First-principles data

- BaSe [P63/mmc]: DFT (PBEsol) electron effective mass 0.54 m₀
- C6Cl4O2 [P21/c], P = 4.5 GPa: SevenNet-l3i5+D3(BJ) (machine-learned potential) min. optical phonon freq. at Γ (imag. as negative) 42.61 cm⁻¹
- ordered HfGe0.5Si0.5O4 [P-4m2], +1.5% biaxial (001) strain at constant perpendicular cell length: mBJ hole effective mass (harmonic mean over directions) 3.284 m₀
- CsRb2Au3Sb2 [R-3m]: r2SCAN meta-GGA enthalpy of formation -0.58 eV/atom
- beta-Ge3N4: DFT (PBEsol) electron effective mass 0.25 m₀
- Nb3Ru5Ni4 [Pmmm], -2% biaxial strain in the (100) plane: HSE06 hybrid DFT calculated VBM–CBM gap 0.00 eV
- Pt2SbN3 [P21]: r2SCAN meta-GGA density 10.33 g/cm3, mean nearest-neighbour (NN) spacing 1.780 Å, lattice parameter a 5.858 Å, lattice constant b 5.072 Å, unit-cell parameter c 6.077 Å, conventional-cell β 99.60 °
- orthorhombic GeS, +5.4% shear deformation between [100] and [010]: MS2 hole effective mass (harmonic mean over directions) 0.993 m₀; vs measured: unstrained GeS (orthorhombic layered, Pnma): hole mass 1.59 m_e (along b, 77 K, ARPES)
- Li4CaBi2 [R-3m]: HSE06 hybrid DFT calculated direct band gap 1.558 eV
- MgRbSb [P4/nmm]: PBEsol+D3(BJ) (remark: without LO-TO splitting) highest optical phonon frequency at Γ 281 cm⁻¹
- SmKO2 [R-3m]: BEEF-vdW calculated VBM–CBM gap 0.00 eV
- C10H24N2NiO6 [C2]: PBEsol+DMFT largest screened d-shell local moment in the paramagnetic phase 1.853 μB, largest instantaneous d-electron local moment 1.892 μB